| crystal | space group | case | functional | cell volume per atom [Å³ per atom] | measured |
|---|---|---|---|---|---|
| D1a MoNi4 | - | (001)-plane biaxial strain: +0.5% | PET-OMat-S (machine-learned potential) | 11.7 | unstrained MoNi4 (I4/m): volume = 11.66 Å³/atom (diffraction) |
| C6 Pb1 Si5 | No. 157 | - | PET-OMAD-S+D3(BJ) (machine-learned potential) | 11.2 | - |
| Hg1 N2 Si1 | No. 156 | under 10 GPa | PET-MAD-S 1.6 (machine-learned potential) | 11.6 | - |
| Ag3 Cu3 N2 | No. 115 | - | PBE | 17.1 | - |
| ThBiTe | P4/nmm | - | PET-OMat-S (machine-learned potential) | 31.5 | - |
| Al1 Ga1 Mg1 O4 | No. 160 | (11-20)-plane biaxial strain: +1.2% | PET-MAD-S 1.6 (machine-learned potential) | 10.4 | - |
| C1 Ge3 | No. 156 | - | MACE-MPA-0 (machine-learned potential) | 17.2 | - |
| InAlO3 | P63/mmc | +1% uniaxial strain along [0001] | PET-OMat-S (machine-learned potential) | 11.3 | - |
| Pb3SeTe2 | I4/mmm | - | PET-OMAD-S (machine-learned potential) | 31.9 | - |
| Ga2 K1 Na1 Te4 | No. 97 | - | MACE-MPA-0 (machine-learned potential) | 31.8 | - |
| Cs1 I3 Mg1 | No. 194 | - | PBEsol | 38.4 | - |
| D023 TiAl3 | - | - | EAM (force field) | 17.0 | - |